1. tetragonal Ti-Ir-Pt compound Ti₂IrPt (space group P4/mmm), 193Ir Mössbauer resonance: DFT (r2SCAN) iridium isomer shift referenced to metallic iridium 1.43 mm/s
2. C14H9ClN2O2S (space group P-1): r2SCAN+rVV10 energy separation ΔE to the next valence band 0.06 eV
3. rhombohedral yttrium gallium oxide (YGaO₃) (space group R3̄c): r2SCAN shifted to the HSE06 gap lowest photon energy with direct absorption coefficient α_dir ≥ 1 μm⁻¹ 5.95 eV, theoretical blueshift of the absorption onset from the bandgap 0.03 eV, lowest photon energy with direct absorption coefficient α_dir ≥ 10 μm⁻¹ 6.76 eV, 589 nm absorption coefficient due to k-conserving transitions 0.00 per μm, theoretical maximum power conversion efficiency of a 0.5 μm thick solar cell from direct absorption 0.0 %
4. trigonal CsNaSbCl₆ (space group P312): r2SCAN+rVV10 density-of-states mass of conduction electrons 8.5 m_0, NC (300 K) 6.2e+20 cm⁻³, energy difference from the first conduction band to the next with the same spin 3.50 eV, valence band DOS mass 20 m_0, Nv at 300 K 2.2e+21 cm⁻³, separation of the two highest valence bands in the VBM spin channel 1.70 eV
5. ScCo2P2 (space group I4/mmm): DFT (r2SCAN) nearest-neighbour Co–P distance 2.19 Å, nearest-neighbour Sc–P distance 2.87 Å
6. orthorhombic ZnNiO(AsO₄) (space group Pnma): r2SCAN+U avg. Bader charge (Zn) 1.38 e, avg. Bader charge (Ni) 1.52 e, avg. Bader charge (As) 2.85 e, avg. Bader charge (O) -1.15 e
7. orthorhombic barium platinum germanide (BaPt₅Ge₂) (space group Immm): DFT (r2SCAN) bulk elastic modulus 144 GPa
8. orthorhombic Ca-In-Ga compound CaIn₄Ga₂ (space group Cmmm): DFT (r2SCAN) 450 nm reflectance 75 %, 550 nm reflectance 75 %, 633 nm reflectance 76 %, 650 nm reflectance 76 %
9. tetragonal Fe(BC₄N₄)₂·2H₂O (space group I4̄2d): r2SCAN+rVV10 average atomic basin volume of iron from Bader analysis 9.0 Å^3, average atomic basin volume of boron from Bader analysis 2.0 Å^3, average atomic basin volume of carbon from Bader analysis 12.1 Å^3, average atomic basin volume of oxygen from Bader analysis 19.6 Å^3, average atomic basin volume of nitrogen from Bader analysis 21.2 Å^3, average atomic basin volume of hydrogen from Bader analysis 1.7 Å^3
10. hexagonal Zr₄BiSbAs₂ (space group P6̄m2): DFT (r2SCAN) Sb NQCC (absolute value) 61.1 MHz, Sb NQR frequency ν_NQR (highest line) 18.3 MHz, principal EFG component Vzz at the As site 1.44 ×10²¹ V/m², As-site field-gradient asymmetry parameter 0.00, As NQCC (absolute value) 10.9 MHz, As NQR frequency ν_NQR (highest line) 5.43 MHz
11. CaAl2Si2O7(OH)2·H2O (space group Cmcm): DFT (r2SCAN) volume 9 A^3/atom; vs lab value: volume = 8.89 Å³/atom (296 K, diffraction)
12. TaFe3B2 (space group P6/mmm): DFT (r2SCAN) interband part of Im ε(ω) at a photon energy of 3 eV 17, interband part of Im ε(ω) at a photon energy of 5 eV 9.5
13. orthorhombic barium aluminum sulfide (Ba₅Al₂S₈) (space group Cmce): r2SCAN+rVV10 hole effective mass along the c axis 0.87 m_0, hole mass along the a-axis 5.0 m_0, hole effective mass along the b axis 24 m_0
14. cubic Mg-Ir-Cu compound Mg₂IrCu (space group Fm3̄m): DFT (r2SCAN) avg. Bader charge (Mg) 1.59 e, avg. Bader charge (Ir) -2.51 e, avg. Bader charge (Cu) -0.68 e
15. orthorhombic lanthanum palladium telluride (La₂PdTe) (space group Cmcm): r2SCAN+rVV10 absorptive part ε2 of the interband dielectric function averaged from 800 to 2500 nm 26
16. tetragonal Y-In-Sn compound Y₈InSn₅ (space group I4̄): DFT (r2SCAN) N(EF) with SOC 0.49 per eV per atom